- AgMo3 (space group Cmmm): GGA-PBE (remark: without LO-TO splitting) ω_max(Γ) 243 cm-1
- Re₃Mn₃In₂C₂ (space group P4mm), +1% biaxial strain in the (110) plane: GGA-PBEsol (remark: not the ground state) mean atomic volume 13 Å³ per atom
- SbAlSe2Te, sheet, on the lattice of SbScSe2Te: GGA-PBEsol (remark: doubtful) EA 4.4 eV
- TiSiC₂ (space group P6₃mc), P3m1 order with 50% unlike pairs: HSE06 calculated VBM–CBM gap 2.0 eV
- BrF₃ (space group Cmc2₁), +1% biaxial strain in the (001) plane, other dimensions held: MACE-MPA-0+D3(BJ) (machine-learned potential) strain energy per atom 0.205 meV atom⁻¹, average in-plane stress (σ_xx + σ_yy)/2 (tensile > 0) 0.181 GPa
- Ni₂P₂S₃Se₃ (space group R3): LDA net spin moment 0.0 μ_B/atom
- Cu (space group Fm3̄m): GGA-PBE mean atomic volume 12 Å³ per atom [experiment: volume 11.81 Å³/atom (diffraction)]
- willemite-II Si₃N₄ (space group I4̄3d), +3% biaxial strain in the (001) plane, other dimensions held: PET-OMat-S+D3(BJ) (machine-learned potential) strain energy per atom 29.94 meV atom⁻¹, average in-plane stress (σ_xx + σ_yy)/2 (tensile > 0) 15.62 GPa
- SnSSe, two-dimensional crystal: optB88-vdW (remark: doubtful) EA 6.0 eV
- Si2GeSn (space group P3m1), +3% biaxial strain in the (0001) plane: HSE06 calculated VBM–CBM gap 0.0 eV
- T2-MgAl₂C₂, -2.4% biaxial strain in the (11-20) plane, other dimensions held: GGA-PBEsol average electron effective mass 0.36 m0
- ZrS₂ (space group I4₁/amd): GGA-PBEsol (remark: doubtful: it includes the strain energy of another functional's geometry) enthalpy of formation -1.5 eV per atom [experiment: ZrS2 (hexagonal, P-3m1): formation enthalpy -577.4 kJ/mol (298 K)]
- Au₇Ag₃Sn₂Bi₃ (space group P3m1): TPSS DOS within ~0.4 eV of E_F 0.355 states/eV per atom
- InTe (space group Immm): GGA-PBEsol bulk modulus K 49 GPa [experiment: InTe (I4/mcm): bulk modulus 28.7 GPa (high-pressure diffraction)]
- CeZrNi₄ (space group F4̄3m), +2% uniaxial strain along [111]: SevenNet-0 (machine-learned potential) mean atomic volume 15 Å³ per atom
- TiFeO4 (space group C222), +1.5% uniaxial strain along [110]: GGA-PBEsol a-axis length 5.191 Å, b 9.433 Å, lattice parameter c 5.295 Å, density 4.296 g/cm³, mean NN distance 1.887 Å, minimum first-shell distance around Ti 1.916 Å
- LiMnF3 (space group R-3), -1.5% biaxial strain in the (11-20) plane: B3LYP net spin moment 0.0 μ_B/atom
- W₂GeSi₃ (space group Cmmm): GGA-PBEsol (remark: without LO-TO splitting) ω_max(Γ) 438 cm-1
- CoCuTe₃ (space group C2/m), -2% biaxial strain in the (001) plane: rev-vdW-DF2 a-axis length 6.574 Å, b 3.800 Å, lattice parameter c 17.49 Å, density 7.744 g/cm³, mean NN distance 2.561 Å, minimum first-shell distance around Co 2.322 Å
- Hf₂SSe₃ (space group P3̄m1), P-3m1 order with 12% unlike pairs: PBE+D3(BJ) configurational energy relative to the ordered P3̄m1 structure containing 25% unlike pairs -0.295 meV atom⁻¹
- MgCd3Zn4O8 (space group Pm), +2.25% uniaxial strain along [001]: GGA-PBEsol mean atomic volume 13 Å³ per atom
- TaN (space group P6₃mc): GGA-PBE DOS within ~0.2 eV of E_F 0.213 states/eV per atom
- SnGeO4 (space group P21/c), -0.8% biaxial strain in the (001) plane: GGA-PBEsol strain energy per atom 1.763 meV atom⁻¹, average in-plane stress (σ_xx + σ_yy)/2 (tensile > 0) -3.607 GPa
- TaP (space group P6̄m2): r²SCAN mean atomic volume 16 Å³ per atom